{"compound": "ordered SrHf0.5Ti0.5O3", "space_group": "No. 87", "method": "MACE-MPA-0+D3(BJ) (machine-learned potential)", "energy of formation [eV/atom]": -3.5}
{"compound": "Rh3O4", "space_group": "No. 227", "method": "PET-OMat-S (machine-learned potential)", "volume [Å³/atom]": 12}
{"compound": "NbW3", "space_group": "No. 65", "method": "DFT (PBEsol)", "lattice constant a [Å]": 3.176, "lattice constant b [Å]": 4.491, "lattice constant c [Å]": 9.020, "density [g/cm³]": 16.64, "mean distance to the nearest neighbour [Å]": 2.727}
{"compound": "InGaB2N4", "space_group": "P-42m", "method": "DFT (PBE)", "elastic constant C13 [GPa]": 151.0, "elastic constant C33 [GPa]": 430.0, "elastic constant C44 [GPa]": 143.2}
{"compound": "beta-tridymite SiO2", "space_group": "P63/mmc", "system": "-1% biaxial strain in the (11-20) plane", "method": "PET-OMAD-S (machine-learned potential)", "volume [Å³/atom]": 17, "measured": "unstrained SiO2 (P63/mmc): volume = 15.23 Å³/atom (diffraction)"}
{"compound": "LiZnPTe4", "space_group": "I-4", "method": "PET-MAD-S 1.6 (machine-learned potential)", "elastic constant C44 [GPa]": 16.46, "Poisson's ratio (Hill average)": 0.283, "longitudinal speed of sound in a polycrystal [km/s]": 2.821, "transverse speed of sound in a polycrystal [km/s]": 1.553, "elastic Debye temperature [K]": 163.2}
{"compound": "Al3Ta3N8", "space_group": "Pm", "system": "+1.5% biaxial strain in the (001) plane", "method": "DFT (r2SCAN)", "mean electron mass [m_e]": 1.09}
{"compound": "FeNi3", "space_group": "No. 65", "method": "PET-OMat-S (machine-learned potential)", "energy of formation [eV/atom]": 0.0}
{"compound": "ordered Sn0.125Ge0.875S0.25Se0.75", "space_group": "No. 6", "system": "+0.8% biaxial strain parallel to (001)", "method": "rev-vdW-DF2", "longest distance from Sn to its first shell of neighbours [Å]": 2.764, "strain normal to the (001) plane [%]": -0.323}
{"compound": "Al3BiAs2O12", "space_group": "No. 5", "method": "DFT (PBE)", "mean distance from the Bi site to its 4 nearest neighbours [Å]": 2.013}
{"compound": "MnNi2Ge2", "space_group": "No. 63", "system": "+3.6% shear deformation between [010] and [100]", "method": "DFT (PBE)", "calculated band gap [eV]": 0.0}
{"compound": "ZrPtS2Se2", "space_group": "Pm", "method": "DFT (PBE)", "remark": "doubtful: it includes the strain energy of another functional's geometry", "energy of formation [eV/atom]": -0.9}
{"compound": "Zn2NBr", "space_group": "No. 156", "method": "DFT (PBE)", "density [g/cm³]": 4.764, "mean distance to the nearest neighbour [Å]": 2.107, "lattice constant a [Å]": 3.537, "lattice constant c [Å]": 7.229, "mean distance from the Zn site to its first shell of neighbours [Å]": 2.016}
{"compound": "RbLiS", "space_group": "No. 129", "method": "DFT (PBEsol)", "energy of formation [eV/atom]": -1.2}
{"compound": "BiScSeTe2", "system": "2D slab", "method": "HSEsol", "remark": "doubtful: the k-points may have missed a band edge, or a crossing of bands", "ionization energy [eV]": 5.8}
{"compound": "CrNbO4", "space_group": "No. 109", "method": "PBE+U", "lattice constant a [Å]": 6.701, "lattice constant c [Å]": 6.122}
{"compound": "TiVSi2", "space_group": "No. 25", "system": "-1.2% biaxial strain parallel to (010)", "method": "DFT (r2SCAN)", "volume [Å³/atom]": 13}
{"compound": "GaTe", "system": "2D slab", "method": "RPBE+D3+SOC", "electron affinity [eV]": 3.6}
{"compound": "α-CsPbI3", "system": "under 4 GPa pressure", "method": "DFT (PBEsol)", "lowest optical phonon at the zone centre (negative if imaginary) [cm⁻¹]": -38.31}
{"compound": "antiperovskite La3AlN", "method": "MACE-MPA-0 (machine-learned potential)", "volume [Å³/atom]": 26}
{"compound": "Nb2O5", "space_group": "No. 139", "method": "DFT (PBEsol)", "lattice constant a [Å]": 5.226, "lattice constant c [Å]": 9.606, "density [g/cm³]": 3.365, "mean distance to the nearest neighbour [Å]": 1.904, "measured": "Nb2O5 (phase not stated): density = 4.55 g/cm³"}
{"compound": "Sb2Te3", "system": "2D slab", "method": "hybrid DFT (HSE06)", "calculated smallest direct gap [eV]": 1.235}
{"compound": "ZnSnO2", "space_group": "No. 99", "method": "DFT-LDA", "mean electron mass [m_e]": 0.47}
{"compound": "Co2Ni3Si10", "space_group": "No. 71", "method": "DFT (PBEsol)", "volume [Å³/atom]": 13}
{"compound": "TaMo3S8", "space_group": "Pmm2", "method": "r2SCAN+D3(BJ)", "energy of formation [eV/atom]": -1.1}
{"compound": "HfNb3O8", "space_group": "No. 71", "system": "under 12 GPa pressure", "method": "rSCAN", "density of states within about 0.4 eV of the Fermi level [states/eV per atom]": 0.416}
{"compound": "Pb3Sn2TiO9", "space_group": "No. 6", "method": "LDA+U", "remark": "doubtful", "hole mass (harmonic mean over directions) [m_e]": 0.815}
{"compound": "rock-salt HfC", "system": "+1% biaxial strain parallel to (110)", "method": "PET-MAD-S 1.6 (machine-learned potential)", "energy relative to the unstrained cell [meV/atom]": 3.798, "mean in-plane stress, positive in tension [GPa]": 4.833}
{"compound": "ordered Hf0.5Ti0.5VN2", "space_group": "No. 10", "system": "+2% biaxial strain parallel to (001)", "method": "DFT (PBE)", "density of states within about 0.2 eV of the Fermi level [states/eV per atom]": 0.543}
{"compound": "MnZnPCl", "system": "2D slab", "method": "DFT (r2SCAN)", "remark": "not the ground state; doubtful", "ionization energy [eV]": 4.7}
{"compound": "LuWAs3", "space_group": "No. 167", "method": "PET-MAD-S 1.6 (machine-learned potential)", "remark": "without LO-TO splitting", "top optical phonon [cm-1]": 276}
{"compound": "LaZr3Si4", "space_group": "No. 6", "system": "-1.5% biaxial strain parallel to (001)", "method": "PET-MAD-S 1.6 (machine-learned potential)", "volume [Å³/atom]": 19}